Calculations on a SiGe2N4(010) slab [P2_1/m] (7.6 Å thick film) with r²SCAN yield an electron affinity χ of 4.77 eV.
With PBE, we obtain for a TiSiC2(11-20) slab [P3m1] (8.0 Å thick film) an electron affinity χ of 3.41 eV.
With HSE06@PBE, we obtain for the (11-20) surface of MgZn2Te3 [P3m1] (6.5 Å film) an electron affinity χ of 3.38 eV.
Calculations on a (110) surface slab of aluminum phosphide (about 12 Å thick, with nitrogen in place of the outermost phosphorus) with r²SCAN yield an electron affinity χ of 3.93 eV.
With PBE+D3, we obtain for the (100) surface of Ga2AlP3 [I-4m2] (3.9 Å film) an electron affinity χ of 3.71 eV.
Calculations on a scheelite-type sodium perrhenate(001) slab (8.7 Å thick film) with PBEsol yield an electron affinity χ of 4.55 eV.
Experimentally, the (110) surface of InP (F-43m) has an electron affinity of 4.4 eV ((110) face, derived from the photoelectric threshold). Calculations on an indium phosphide(110) slab (8.4 Å thick film) with PBE yield an electron affinity χ of 4.02 eV.
With r2SCAN+rVV10, we obtain for a nanosheet of WMoSe4 [Pmmn] (2 ML) an electron affinity χ of 3.96 eV.
Calculations on a nanosheet of CaCdI4 [P2/m] (3 ML) with PBE+D3(BJ) yield an electron affinity χ of 4.10 eV.
As measured, the (110) surface of ZnS (F-43m) has an electron affinity of 3.8 eV ((110) face, photoemission ionisation energy minus band gap). With HSE06@PBE, we obtain for the (110) surface of zinc-blende ZnS [F-43m] (3.8 Å film) an electron affinity χ of 2.92 eV.
Calculations on a BiCuSeO(100) slab [P4/nmm] (3.9 Å thick film) with vdW-DF-cx yield an electron affinity χ of 3.39 eV.
With PBEsol, we obtain for an AlBN2(010) slab [Cm] (6.8 Å thick film) an electron affinity χ of 2.75 eV.
Calculations on a calcium orthostannate(100) slab [Pbam] (8.6 Å thick film) with PBEsol yield an electron affinity χ of 3.89 eV.
With PBE+D3(BJ), we obtain for a nanosheet of Bi2OS2 [P4/nmm] (2 ML) (remark: doubtful: the k-points may have missed a band edge, or a crossing of bands) an electron affinity χ of 4.30 eV.
With PBEsol, we obtain for the (11-20) surface of MnZnS2 [P3m1] (3.8 Å film) (remark: not the ground state) an electron affinity χ of 4.38 eV.
With PBE+D3(BJ), we obtain for a sheet of Al2SeS [R3m] (1 layer) (remark: doubtful) an electron affinity χ of 3.94 eV.
With PBEsol, we obtain for a (10-10) surface slab of gallium antimonide (about 8 Å thick, with phosphorus in place of the outermost antimony) an electron affinity χ of 4.70 eV.
With optB86b-vdW, we obtain for a nanosheet of Sn2SeTe [P2_1/m] (1 monolayer) an electron affinity χ of 3.46 eV.
Calculations on a (010) film of InAl2P3 (about 12 Å thick ({110} on the underlying cubic axes), with As for the outermost P) with PBE+D3(BJ) yield an electron affinity χ of 4.27 eV.
Calculations on a (110) surface slab of indium arsenide (about 9 Å thick, with phosphorus in place of the outermost arsenic) with PBEsol yield an electron affinity χ of 4.25 eV.
Experiment gives HfO2 (phase not stated) an electron affinity of 2.5 eV. With r²SCAN, we obtain for the (101) surface of HfO2 [P42/nmc] (11.9 Å film) an electron affinity χ of 2.45 eV.
Calculations on a Sn2GeSeTe2(11-20) slab [P3m1] (8.5 Å thick film) with revPBE yield an electron affinity χ of 3.85 eV.
Experimentally, SiO2 (phase not stated) has an electron affinity of 0.9 eV. With PBEsol, we obtain for an α-quartz silica(0001) slab [P3_121] (7.3 Å thick film) an electron affinity χ of 4.96 eV.
With HSE06@PBE, we obtain for a sheet of Ga6Te3Se2S (remark: doubtful) an electron affinity χ of 3.87 eV.
With PBE, we obtain for a (11-20) surface slab of In2GaAs3 (approximately 11 Å thick, {110} in cubic notation) an electron affinity χ of 4.21 eV.
Calculations on a Sb4S3Te3(010) slab [C2/m] (4.1 Å thick film) with r²SCAN yield an electron affinity χ of 3.52 eV.
Experimentally, the (110) surface of GaP (F-43m) has an electron affinity of 3.74 eV ((110) face, photoemission ionisation energy less the band gap). With HSE06@PBE, we obtain for a gallium phosphide(110) slab (7.7 Å thick film) an electron affinity χ of 3.88 eV.
With PBEsol, we obtain for a pseudobrookite-type magnesium dititanate(001) slab (10.0 Å thick film) an electron affinity χ of 3.88 eV.
Calculations on a nanosheet of Ga6TeSe3S2 [Cm] (1 monolayer) with PBE+D3(BJ) (remark: doubtful) yield an electron affinity χ of 3.96 eV.
Calculations on the (100) surface of CsO3Cl [Pmn21] (16.4 Å film) with r²SCAN yield an electron affinity χ of 0.81 eV.
With vdW-DF-C09, we obtain for an InAlSbAs(11-20) slab [P3m1] (15.3 Å thick film) an electron affinity χ of 4.27 eV.
Calculations on an AlSc2N3(001) slab [I4/mmm] (13.1 Å thick film) with r2SCAN+rVV10 yield an electron affinity χ of 2.69 eV.